PET-OMat-S (machine-learned potential) predicts that rutile MnF2 [P42/mnm] has a VRH shear modulus G of 28.88 GPa, a Young's modulus E in the Hill approximation of 77.49 GPa, a Voigt-Reuss-Hill Poisson ratio ν_VRH of 0.341, an isotropic aggregate VP of 5.673 km s⁻¹, a transverse acoustic velocity vT in polycrystalline form of 2.784 km s⁻¹ and a Debye temperature ΘD from the average sound velocity of 388.0 K. As measured, it has a shear modulus of 30.84 GPa (rutile, 298 K, Hill average from single-crystal elastic constants, resonance), a Poisson's ratio of 0.349 (rutile, 293 K, Hill average of single-crystal constants, pulse ultrasonic), a longitudinal speed of sound of 5.738 km/s (rutile, 298 K, isotropic Hill average from single-crystal elastic constants, resonance), a transverse speed of sound of 2.802 km/s (rutile, 298 K, isotropic Hill average from single-crystal elastic constants, ultrasonic pulse) and a Debye temperature of 392.4 K (rutile, 293 K, from elastic constants, Hill average of single-crystal constants, pulse ultrasonic).
GGA-PBEsol predicts that hexagonal BaAgBi [P63/mmc, hexagonal] has an average volume per atom of 31.9 Å³/atom. Experiment gives BaAgBi (P63/mmc) a volume of 32.17 Å³/atom (293 K, diffraction).
GGA-PBE predicts that trigonal BeZnSe2 [P3m1, trigonal] ([0001], [11-20] shear strain component = +1.5%) (remark: without LO-TO splitting) has a highest-frequency Γ mode without LO–TO splitting of 492 1/cm.
revTPSS gives η-AuSn4 [Ccce, orthorhombic] a density of states within about 0.2 eV of the Fermi energy of 0.446 states/eV per atom.
GGA-PBEsol gives orthorhombic MoCr3O8 [Cmmm, orthorhombic] a computed electronic band gap of 0.00 eV.
PBE0@PBE predicts that a freestanding sheet of WMoTe4 (isotropic in-plane strain of +2%) has an ionization potential of 5.36 eV.
MACE-MPA-0 (machine-learned potential) gives tetragonal Cd3SeTe2 [I-4m2, tetragonal] (under biaxial strain of -0.8% in the (001) plane) an average volume per atom of 34.3 Å³/atom.
PET-MAD-S 1.6+D3(BJ) (machine-learned potential) gives a freestanding sheet of BiOCl an average in-plane Young's modulus of the sheet of 90.91 N/m.